r²SCAN+U predicts that CoO5RuSr (P21/c, No. 14) has a highest magnetic moment on any atom of 1.79 μ_B, a saturation magnetization of 0.00 T and a magnetic energy difference ΔE = E_other − EFM (lowest-energy other order) of -34 meV per magnetic atom.

r2SCAN meta-GGA predicts that CoSc2Zn (Fm-3m, No. 225) has a highest magnetic moment on any atom of 1.50 μ_B, a saturation magnetization of 0.09 T, an abs(P(EF)) of 21 % and a magnetic energy difference ΔE = E_other − EFM (lowest-energy other order) of 28 meV per magnetic atom.

r2SCAN meta-GGA predicts that Co2In3Ti3 (P-62m, No. 189) has a highest magnetic moment on any atom of 1.27 μ_B, a saturation magnetization of 0.00 T and an abs(P(EF)) of 0.00 %.

r2SCAN meta-GGA gives Th3P4-type Ce3S4 a highest magnetic moment on any atom of 1.16 μ_B, a saturation magnetization of 0.28 T, an abs(P(EF)) of 95 % and a magnetic energy difference ΔE = E_other − EFM (lowest-energy other order) of 24 meV per magnetic atom.

r²SCAN+U predicts that MgCoAs2O7 (P1) has a highest magnetic moment on any atom of 2.60 μ_B, a saturation magnetization of 0.00 T and a magnetic energy difference ΔE = E_other − EFM (lowest-energy other order) of -1 meV per magnetic atom.

r2SCAN meta-GGA gives AcBi16Gd15O48 (R3, No. 146) (remark: the magnetic order is undecided) a highest magnetic moment on any atom of 6.85 μ_B, a saturation magnetization of 0.06 T and a magnetic energy difference ΔE = E_other − EFM (lowest-energy other order) of -3 meV per magnetic atom.

r²SCAN+U gives Ca2CrWO6 (P21/c) a highest magnetic moment on any atom of 2.36 μ_B, a saturation magnetization of 0.00 T and a magnetic energy difference ΔE = E_other − EFM (lowest-energy other order) of -32 meV per magnetic atom.

r²SCAN+U gives Cr3Li3O8Ti (R-3m, No. 166) a highest magnetic moment on any atom of 2.43 μ_B, a saturation magnetization of 0.00 T and a magnetic energy difference ΔE = E_other − EFM (lowest-energy other order) of -28 meV per magnetic atom.

r2SCAN meta-GGA gives BiCu7O12 (Im-3) a highest magnetic moment on any atom of 0.76 μ_B, a saturation magnetization of 0.00 T and a magnetic energy difference ΔE = E_other − EFM (lowest-energy other order) of -104 meV per magnetic atom.

r²SCAN+rVV10 predicts that B4CrLu (Pbam, No. 55) has a highest magnetic moment on any atom of 1.49 μ_B, a saturation magnetization of 0.00 T, an abs(P(EF)) of 0.00 % and a magnetic energy difference ΔE = E_other − EFM (lowest-energy other order) of -188 meV per magnetic atom.

r2SCAN meta-GGA predicts that UFeAl2 (Cmcm) has a highest magnetic moment on any atom of 1.32 μ_B, a saturation magnetization of 0.32 T, an abs(P(EF)) of 49 % and a magnetic energy difference ΔE = E_other − EFM (lowest-energy other order) of 36 meV per magnetic atom.

Experimentally, GdNiO3 (Pnma) has a saturation moment per atom of 1.5 μB (powder, in a saturating field, 2 K, magnetization to 14 T). r²SCAN+U gives orthorhombic gadolinium nickelate (remark: the magnetic order is undecided) a highest magnetic moment on any atom of 6.86 μ_B, a saturation magnetization of 1.72 T and a magnetic energy difference ΔE = E_other − EFM (lowest-energy other order) of 1 meV per magnetic atom.